* orthorhombic CuCoMnV (space group Pmmm, #47): PBEsol (remark: doubtful) θ_D from elastic constants 524.4 K
* Nb2MoAl7Co (space group Cm): PBEsol θ_D from elastic constants 507.4 K
* Y3CuS6 (space group P-1): r²SCAN θ_D from elastic constants 313.9 K
* TiO2 (space group Fd-3m): HSE06 θ_D from elastic constants 379.1 K [experiment: TiO2 (P42/mnm): Debye temperature 781 K (from elastic constants, from Voigt-Reuss-Hill speeds of measured elastic constants)]
* Mg2AuAlTe4 (space group I-42m): PBEsol θ_D from elastic constants 176.9 K
* monoclinic CuAuK2Se2 (space group C2/m, #12): r²SCAN θ_D from elastic constants 142.2 K
* InAlPSb (space group Pmc21): PET-OMAD-S (machine-learned potential) θ_D from elastic constants 265.9 K
* orthorhombic PtGe2 (platinum digermanide) (space group Pnnm, #58): rev-vdW-DF2 θ_D from elastic constants 274.9 K
* monoclinic Sc6SiTe4S (space group C2/m, #12): PBEsol θ_D from elastic constants 332.7 K
* tetragonal In2B2PSb3 (space group P-4m2, #115): N12 θ_D from elastic constants 283.9 K
* Ni5S (space group C2/m): PBEsol θ_D from elastic constants 433.1 K
* orthorhombic Ti2ZrS (space group Cmcm, #63): r²SCAN θ_D from elastic constants 511.7 K